Computed values

Formula  Symmetry  Method  Bulk modulus B [GPa]  lab value
ordered Ba1.5Sr0.5Bi  Immm, no. 71  DFT-PBEsol  28  -
Ba4Pt2LiAuAs4  Imm2, no. 44  PET-MAD-S 1.6 (machine-learned potential)  56  -
Na4ClF3  Pm-3m, no. 221  MACE-MPA-0 (machine-learned potential)  35  -
Fe2Co5  C2/m, no. 12  MACE-MPA-0 (machine-learned potential)  157  -
Hf2TaC3  I4/mmm, no. 139  MACE-MPA-0 (machine-learned potential)  319  -
Mg7CdS4Te2Se2  Pm  PET-MAD-S 1.6+D3(BJ) (machine-learned potential)  50  -
zinc silicon nitride  R3m, no. 160  DFT-PBEsol  186  -
Sc3AlInN5  Cm, no. 8  PET-MAD-S 1.6 (machine-learned potential)  203  -
MgZnGa4O8  F-43m, no. 216  GFN1-xTB (tight binding)  96  -
Pt8GeSi3  Pm  PET-OMat-S (machine-learned potential)  172  -
ScAlGa2O6  Cm, no. 8  MACE-MPA-0 (machine-learned potential)  136  -
Ta2VC3  Immm, no. 71  MACE-MPA-0 (machine-learned potential)  330  -
Ti2HgSn  Pmmm, no. 47  PET-OMat-S (machine-learned potential)  101  -
Co2AgCu  P4mm, no. 99  EAM (force field)  135  -
Au  Fm-3m  SevenNet-l3i5 (machine-learned potential)  139  bulk modulus = 173 GPa
zinc-blende germanium carbide  -  GFN1-xTB (tight binding)  159  -
InAl2AsSb2  Cm, no. 8  PET-OMat-S+D3(BJ) (machine-learned potential)  54  -
cubic perovskite caesium niobate  -  DFT (LDA)  197  -
Li3Mo2AlO6  C2/m, no. 12  PET-OMat-S (machine-learned potential)  93  -
Ca3AgAu2PSb2  Pm, no. 6  PET-OMat-S (machine-learned potential)  56  -
ordered PdGe0.5Si0.5  Pmn2_1, no. 31  MACE-MPA-0 (machine-learned potential)  124  -
CuInSTe  I212121  DFT-PBE  52  -
ordered Sn0.25Ge0.125Si0.625  Amm2, no. 38  DFT (r2SCAN)  76  -
Li2La2In11Ga  Fmm2, no. 42  PET-OMat-S (machine-learned potential)  44  -